Calculated properties

| compound | space group | system | method | remark | result | lab value |
|---|---|---|---|---|---|---|
| ordered Mg₀.₅Zn₀.₅O | P3m1, No. 156 | - | WC | - | calculated minimum direct band gap 1.620 eV | Mg0.5Zn0.5O (alloy, P63mc): band gap 4.5 eV (film) |
| Sr2TiGeO6 | Fm-3m | - | DFT (PBEsol) | - | formation energy -2.85 eV per atom | - |
| Hf₃Mo₃C₂N₄ | P3̄m1, No. 164 | - | DFT (PBEsol) | without LO-TO splitting | maximum zone-center phonon frequency (no LO-TO splitting) 639 cm⁻¹ | - |
| NaCuHfN2 | P-4m2 | - | PET-MAD-S 1.6 (machine-learned potential) | - | volume per atom 15.5 Å³/atom | - |
| ZrPtS₂Se₂ | - | two-dimensional (2D) nanosheet, +1.5% biaxial strain in its plane | GLLB-SC | - | electron effective mass 0.40 m_e | - |
| ordered AlP₀.₅As₀.₅ | P3m1, No. 156 | -2.4% uniaxial strain along [0001], other dimensions held | GW (G0W0 from PBE) | - | calculated minimum direct band gap 2.687 eV | - |
| zinc-blende gallium bismuthide | F4̄3m, No. 216 | +0.8% uniaxial strain along [001] | PBEsol+D3(BJ) | doubtful: the k-mesh, or the interpolation on it, may be too coarse | DOS near EF (about ±0.2 eV) 0.085 states/eV per atom | - |
| WAg | Cmmm, No. 65 | - | r2SCAN meta-GGA | - | formation energy 0.72 eV per atom | - |
| RuFe₅Pt₂ | Cmmm, No. 65 | - | r2SCAN meta-GGA | - | net magnetic moment μ 2.09 μ_B/atom | - |
| ZrTi₂VSi₄ | Pmmm, No. 47 | at 20 GPa | r2SCAN meta-GGA | - | DOS near EF (about ±0.2 eV) 0.501 states/eV per atom | - |
| zirconium disulfide | P2₁/c, No. 14 | - | DFT (PBE) | - | volume per atom 20.7 Å³/atom | - |
| Cd7S4Se3 | R3m | - | Stillinger-Weber (force field) | - | volume per atom 26.0 Å³/atom | - |